| crystal | symmetry | case | experimental value | theory | remark | result |
|---|---|---|---|---|---|---|
| trigonal praseodymium protactinium oxide (PrPa<sub>2</sub>O<sub>6</sub>) | P-3m1, #164 | (01-12) slab | - | r²SCAN | - | surface energy γ 1.1 J m⁻² |
| zinc-blende MgSe | - | temperature: 300 | - | Boltzmann equation in PET-MAD, on a structure that the potential relaxed and DFT didn't | - | direction-averaged lattice thermal conductivity at 300 K from the phonon BTE with a machine-learning interatomic potential 24.65 W/m·K; κ<sub>L</sub> along the highest-κ<sub>L</sub> direction (BTE, MLIP, 300 K) 24.65 W/m·K; lattice thermal conductivity along the least conductive direction at 300 K (BTE, machine-learned potential) 24.65 W/m·K; κ<sub>L</sub> anisotropy (max/min) at 300 K from the phonon BTE with an ML potential 1.00; isotropic average of κ<sub>l</sub> at 300 K in the absence of isotopic disorder (MLFF-based Boltzmann transport calculation) 27.47 W/m·K; average phonon linewidth as a percentage of frequency at 300 K from a BTE calculation with a machine learning potential (MLP) 0.67 % |
| trigonal lithium zirconium nitride (Li<sub>2</sub>ZrN<sub>2</sub>) | P-3m1, #164 | - | - | HSE06 | - | maximum directional lattice thermal conductivity κ<sub>lat</sub> at T = 300 K (BTE with HSE06 force constants) 16.95 W/m·K |
| orthorhombic intermetallic KAu<sub>3</sub>Sn<sub>3</sub> | Pmmn, #59 | - | - | r²SCAN | - | formation enthalpy -0.3 eV per atom |
| monoclinic strontium vanadium oxide (Sr<sub>2</sub>V<sub>3</sub>O<sub>9</sub>) | Cc, #9 | - | - | Meep, on r2SCAN with the gap of HSE06 | - | wire-grid polarizer extinction ratio at 365 nm 0.1 dB; wire-grid transmission for the passed polarisation at 365 nm 96 % |
| CsCl-type RhHf | - | - | formation enthalpy = -191.6 kJ/mol (experimental value quoted from Topor and Kleppa) | r²SCAN | - | formation enthalpy -0.9 eV per atom |
| rhombohedral intermetallic Y<sub>2</sub>Zn<sub>17</sub> | R-3m, #166 | - | - | r²SCAN | - | crystal density 7.30 g cm⁻³; E<sub>coh</sub> 2.03 eV per atom; N(E<sub>F</sub>) 0.208 per eV per atom |
| monoclinic TlBSe<sub>3</sub> | Cc, #9 | - | - | an optimally tuned hybrid (PBE-based) | - | tuned short-range exact-exchange mixing parameter 28.8 %; spread of the WF selected for tuning 2.59 Å² |
| hexagonal intermetallic Ti<sub>5</sub>Sn<sub>3</sub> | P6<sub>3</sub>/mcm, #193 | - | - | r²SCAN | - | net magnetic moment μ 0.0 Bohr magnetons per atom |
| orthorhombic GaMg<sub>2</sub>PN<sub>4</sub> | Pmn2<sub>1</sub>, #31 | - | - | DD-r2SCANH with spin-orbit coupling | - | calculated E<sub>g</sub> 4.9 eV |
| NbCoSn | F-43m | (100) surface, no spin | - | r²SCAN | - | surface energy γ 2.4 J m⁻² |
| tetragonal Ag<sub>3</sub>SbO<sub>4</sub> | P4<sub>1</sub>, #76 | - | - | r²SCAN | - | shear modulus 20 GPa; E-modulus 56 GPa |
| tetragonal intermetallic ZrNbTc | P4/nmm, #129 | - | - | r²SCAN | - | formation enthalpy -0.3 eV per atom |
| orthorhombic copper tantalum sulfide (CuTaS<sub>3</sub>) | Pnma, #62 | (102) slab | - | r²SCAN | - | surface energy γ 0.3 J m⁻² |
| hexagonal aluminum boride (AlB<sub>2</sub>) | P6/mmm, #191 | - | - | r²SCAN | - | fraction of the positive contribution to thermal expansion canceled by modes with negative Grüneisen parameters at 300 K (r2SCAN) 0.00 %; orientationally averaged coefficient of linear thermal expansion α<sub>L</sub> at 300 K from fully quasiharmonic r²SCAN calculations 10.8 10⁻⁶/K |
| macedonite (TiPbO<sub>3</sub>) | - | - | - | r2SCAN+rVV10 | - | net magnetic moment μ 0.0 Bohr magnetons per atom |
| low-temperature tetragonal CoLa<sub>2</sub>O<sub>4</sub> | - | - | - | HSE06 | - | calculated E<sub>g</sub> 2.9 eV |
| Hf2NbMn3 | Amm2 | - | - | r2SCAN+DMFT at 600 K with a fixed double counting, paramagnetic, with an assumed rate for phonons | - | DMFT-calculated specific electrical resistance at 600 K 119 μΩ-cm |
| tetragonal calcium cobalt nitride (CaCoN) | P4<sub>2</sub>/mmc, #131 | (001) slab | - | r²SCAN | may be polar | surface energy γ 1.7 J m⁻² |
| tetragonal HgCuAgGeTe<sub>4</sub> | I-4, #82 | (101) slab | - | r²SCAN | - | surface energy γ 0.3 J m⁻² |
| hexagonal indium hafnium nitride (InHf<sub>3</sub>N<sub>2</sub>) | P6<sub>3</sub>/mmc, #194 | - | - | r²SCAN | - | crystal density 12.56 g cm⁻³; formation energy ΔE<sub>cp</sub> relative to the most competing phases 27 meV/atom; E<sub>coh</sub> 6.60 eV per atom; N(E<sub>F</sub>) 0.39 per eV per atom |
| monoclinic intermetallic Li<sub>2</sub>Ga<sub>7</sub> | Cm, #8 | - | - | r²SCAN | - | incompressibility 54 GPa |
| trigonal nickel selenide (Ni<sub>2</sub>Se<sub>3</sub>) | P-31c, #163 | - | - | r²SCAN | - | shear modulus 35 GPa; E-modulus 90 GPa |
| tetragonal strontium bismuth oxide (Sr<sub>10</sub>Bi<sub>4</sub>O<sub>3</sub>) | I4/mmm, #139 | - | - | r2SCAN+rVV10 | - | shear modulus 22 GPa; E-modulus 55 GPa |